SnGaTi4 [P-6m2], +1% biaxial strain in the (0001) plane / HSE06 / calculated band-gap energy 0.00 eV
C18H8N4O2 [C2/m], at 0.5 GPa / HSE06+D3 / calculated band-gap energy 2.82 eV
copper germanate [P21/c] / r2SCAN / calculated band-gap energy 0.00 eV; vs observed: CuGeO3 (Pmma): optical gap = 3.5 eV (roughly, at an unstated temperature, from the absorption edge)
tetragonal tungsten trioxide [P4/ncc], +1.5% uniaxial strain along [001] / TPSSh / calculated band-gap energy 1.84 eV; vs observed: unstrained WO3 (phase not stated): band gap = 2.7 eV (indirect, approximate)
Ru5Ti3 [Cmmm] / r2SCAN / calculated band-gap energy 0.00 eV
hydrogen chloride [Pnma], at 1.5 GPa / HSEsol / calculated band-gap energy 7.22 eV
La3B2C2N2 [C2/m], +1% biaxial strain in the (100) plane, other dimensions held / PBEsol / calculated band-gap energy 0.00 eV
Cd4PbSe5 [Imm2], -4.5% uniaxial strain along [001] / mBJ / calculated band-gap energy 2.08 eV
AlGa3N3As [Pm], on the lattice of Ga3AlN3P / r2SCAN+D4 / calculated band-gap energy 0.00 eV
Fe4Sb4Se3S [P1], at 20 GPa / PBEsol / calculated band-gap energy 0.71 eV
SbNiCl6 [R-3], at 3 GPa / LDA / calculated band-gap energy 0.00 eV
V2ZnMg3O8 [R-3m], -2.4% uniaxial strain along [0001] / HSE06 / calculated band-gap energy 0.00 eV